{"compound": "K2Li2Zn3S5", "space_group": "I-4", "method": "DFT-HSE06", "calculated minimum direct band gap [eV]": 3.73}
{"compound": "Ga2AlP3 (11-21)", "space_group": "P3m1", "method": "DFT-r2SCAN", "specific surface energy [J/m2]": 1.08}
{"compound": "Ca7Cu8NiO16", "space_group": "Amm2", "method": "DFT-HSE06", "ρ [g/cm3]": 4.81, "energy above the convex hull of competing phases [meV per atom]": 51}
{"compound": "PbTiSnO6", "space_group": "P42nm", "method": "r2SCAN+rVV10", "magnetic moment per atom [Bohr magnetons per atom]": 0.00}
{"compound": "CaV7O8", "space_group": "C2/m", "system": "(001) surface, on: cation", "method": "r2SCAN+U", "cation-site CO adsorption energy [eV]": -1.34, "cation-site H2O adsorption energy [eV]": -0.71, "adsorption energy difference (CO minus H2O) at a metal or metalloid cation site [eV]": -0.63}
{"compound": "Mg2Ti3Pt23", "space_group": "P4mm", "method": "DFT-r2SCAN", "formation energy per atom [eV per atom]": -0.62}
{"compound": "CaW6O12", "space_group": "R-3", "method": "DFT-HSE06", "calculated E_g [eV]": 2.22}
{"compound": "Ti6N7", "space_group": "P-3m1", "system": "(0001) surface", "method": "DFT-r2SCAN", "remark": "on (0001), O next to Ti, H to N and Ti", "r2SCAN activation energy for dissociation of adsorbed H2O [eV]": 0.11}
{"compound": "Ta2Ga5Al", "space_group": "P-4m2", "method": "r2SCAN+rVV10", "magnetic moment per atom [Bohr magnetons per atom]": 0.00}
{"compound": "MnTi7O16", "space_group": "P-1", "method": "DFT-r2SCAN", "formation energy per atom [eV per atom]": -3.14}
{"compound": "BaSrTi2O6", "space_group": "P4/mmm", "method": "DFT-HSE06", "calculated minimum direct band gap [eV]": 3.50, "experiment": "BaSrTi2O6 (alloy, Pm-3m): smallest direct gap = 3.96 eV (film, optical transmittance)"}
{"compound": "HgF2·H2O", "space_group": "P-1", "method": "r2SCAN+rVV10", "calculated E_g [eV]": 2.27}
{"compound": "MgSiSb2", "space_group": "I-42d", "system": "(102) surface", "method": "the study of adsorption in HSE06+D4 (starting from r2SCAN's structures)", "HSE06+D4 adsorption energy of sulfur [eV]": -0.89}
{"compound": "Be3WN4", "space_group": "P63mc", "system": "H interstitial", "method": "the study of a defect in HSE06 (with r2SCAN+rVV10's lattice and size correction)", "depth of the hydrogen interstitial donor level below the conduction band edge, from HSE06 [eV]": 0.56, "HSE06 acceptor ionisation energy of the defect, measured from the top of the valence band [eV]": 3.96, "HSE06-calculated depth ΔE of the deepest defect level from the closer of E_c and E_v [eV]": 0.56, "formation energy of interstitial H⁺ at the valence band maximum (HSE06, relative to H2 gas) [eV]": -1.32}
{"compound": "Mg2NiO3", "space_group": "C2/m", "method": "r2SCAN+U", "G-modulus [GPa]": 126, "elastic modulus [GPa]": 307}
{"compound": "K4Ge2Te", "space_group": "Fd-3m", "method": "r2SCAN+rVV10", "formation energy per atom [eV per atom]": -0.54}